First-principles data

rigid-ion Morse (force field) run on diopside (CaMgSi2O6) finished: volume = 11.3 Å³/atom; vs lab value: volume = 10.98 Å³/atom (diffraction)
DFT (PBEsol) run on CsVI3 in P63/mmc, FM state finished: largest spin moment on one atom = 2.567 μB; vs lab value: CsVI3 (P63/mmc): ordered moment = 1.64 μB (for V, neutron diffraction)
MACE-MPA-0 (machine-learned potential) run on Mn2PtPdNi4 in Pmmm finished: bulk modulus = 180 GPa
DFT (PBE) run on B2NSb in R3m finished: density = 5.367 g/cm³, mean distance to the nearest neighbour = 1.787 Å, lattice constant a = 3.243 Å, lattice constant c = 16.04 Å, mean distance from the Sb site to its 4 nearest neighbours = 2.183 Å
r2SCAN meta-GGA run on Ta2Re2SeTe7 in P3m1, at 4.5 GPa finished: calculated band gap = 0.00 eV
DFT (PBEsol) run on magnetite (Fe3O4), (001) biaxial strain, ε = -0.8% finished: density = 5.463 g/cm³, mean distance to the nearest neighbour = 1.901 Å, shortest distance from O to its first shell of neighbours = 1.853 Å, longest distance from O to its first shell of neighbours = 2.041 Å, strain normal to the (001) plane = 0.963 %; vs lab value: unstrained Fe3O4 (Fd-3m): density = 5.2 g/cm³ (293 K)
HSE03 run on ordered SnS1.5Te0.5 in R-3m, -1% [11-20] uniaxial strain (remark: doubtful: the step to a band edge, which was taken from another method's bands, may not hold here) finished: calculated smallest direct gap = 0.407 eV
DFT (PBEsol) run on Ru3Ir in P-3m1, (11-20) biaxial strain, ε = -1% finished: volume = 13.3 Å³/atom